Computed values

1. SiH3I in Pmn21, at 3 GPa: LDA atomic volume 14.0 Å³ per atom; vs observed: SiH3I (P21/c) at ambient pressure: volume 19.59 Å³/atom (diffraction)
2. CaO4 in No. 10: rVV10 formation enthalpy -1.18 eV atom⁻¹
3. ZrS2 in C2/m: r2SCAN (remark: without LO-TO splitting) highest-frequency Γ mode without LO–TO splitting 400 1/cm; vs observed: ZrS2 (1T trigonal (phase I), P-3m1): highest zone-centre phonon 332.7 cm⁻¹ (powder, Raman scattering)
4. W2Mo2Te5Se3 in No. 6: rVV10 calculated band gap 0.74 eV
5. V2CrW3Pt6 in No. 12: PET-OMat-S (machine-learned potential) (remark: not the ground state) formation enthalpy -0.31 eV atom⁻¹
6. Co2NiAl3 in P4/mmm: r2SCAN ρ_calc 6.238 g/cc, average distance from each atom to its closest neighbor 2.452 Å, cell parameter a 2.829 Å, cell length c 8.565 Å, ⟨d⟩ from the Ni site to its 8 NNs 2.469 Å
7. KTlGeCl6 in No. 216, in the CsKGeCl6 lattice: r2SCAN calculated band gap 2.51 eV
8. CdHg5S4Te2 in No. 156, +2% uniaxial strain parallel to [11-20]: PBEsol strain-induced change in total energy 1.464 meV atom⁻¹, uniaxial stress (+ tensile, − compressive) 0.821 GPa
9. beta-Ga2O3 in No. 12, -2% isotropic strain within the (001) plane: PBEsol low-frequency dielectric constant 11.8; vs observed: unstrained Ga2O3 (β, monoclinic, C2/m): static permittivity 10
10. FePd2Al3 in No. 164: PBEsol+DMFT (remark: not the ground state) long-time d-shell moment in the paramagnet (maximum over sites) 1.246 μ_B, maximum instantaneous local moment of a d shell 1.929 μ_B, quasiparticle mass enhancement factor m*/mb 3.016
11. ScCo2Al in Fm-3m: PET-OMat-S (machine-learned potential) (remark: without LO-TO splitting) highest-frequency Γ mode without LO–TO splitting 311 1/cm
12. NaAg2InCl6 in No. 146: MACE-MPA-0 (machine-learned potential) lowest zone-center optical phonon frequency (negative if imaginary) 29.42 1/cm
13. VWMo2Si8 in P4/mmm: HISS DOS within ~0.4 eV of EF 0.172 states/eV per atom
14. PdRh3Co6 in No. 38: PET-OMat-S (machine-learned potential) atomic volume 12.4 Å³ per atom
15. Zn2ZrO4 in No. 55: M06 calculated band gap 5.11 eV
16. PtSe2 in Fd-3m: HSE06 calculated smallest valence-to-conduction band gap at the same k-point 1.594 eV
17. KNO2 in Imm2: rVV10 atomic volume 18.0 Å³ per atom; vs observed: KNO2 (Cm): volume 18.41 Å³/atom (diffraction)
18. CrSiTe3 in R-3: LDA (remark: doubtful: the k-points may have missed a band edge, or a crossing of bands) calculated band gap 0.46 eV; vs observed: band gap 0.4 eV (layered rhombohedral R-3, single crystal, 300 K, UV-visible absorption)
19. VRuIr2O8 in No. 71: PBEsol DOS within ~0.4 eV of EF 0.516 states/eV per atom, spin polarisation near the Fermi level 16.23 %, maximum local spin moment 0.447 μ_B
20. Pd3In in Pm-3m, -0.8% uniaxial strain along [110]: PBEsol atomic volume 15.6 Å³ per atom
21. Rb3NaAuICl2 in No. 6, +0.75% shear deformation between [100] and [010]: PET-OMAD-S (machine-learned potential) strain-induced change in total energy 0.038 meV atom⁻¹, τ 0.046 GPa
22. Na2MnSnS4 in No. 82, in the Na2MnSnSe4 lattice: PBEsol average distance from each atom to its closest neighbor 2.567 Å, ⟨d⟩ from the S site to its 4 NNs 2.725 Å
23. Ag3AsSe4 in No. 215: LDA+SOC calculated band gap 0.00 eV
24. Ag2LiSbTe4 in No. 121: PET-OMAD-S (machine-learned potential) atomic volume 32.1 Å³ per atom